First-principles data

- Pt$_5$NiGe$_2$Si (Pm): MACE-MPA-0 (machine-learned potential) mean atomic volume 14.9 A^3/atom
- beta-GaS (P6$_3$/mmc), (0001) in-plane biaxial strain of -1.5%: PBE+D3(BJ) mean atomic volume 21.0 A^3/atom; vs lab value: unstrained GaS (P63/mmc): volume 21.57 Å³/atom (diffraction)
- ordered Si$_{0.5}$Sn$_{0.25}$Ge$_{0.25}$ (P31m), (0001) in-plane biaxial strain of -3%: SevenNet-0 (machine-learned potential) mean atomic volume 23.7 A^3/atom
- Sr$_2$BiAsO$_6$ (I4/m), (001) in-plane biaxial strain of -4.5%: PBE mean atomic volume 13.3 A^3/atom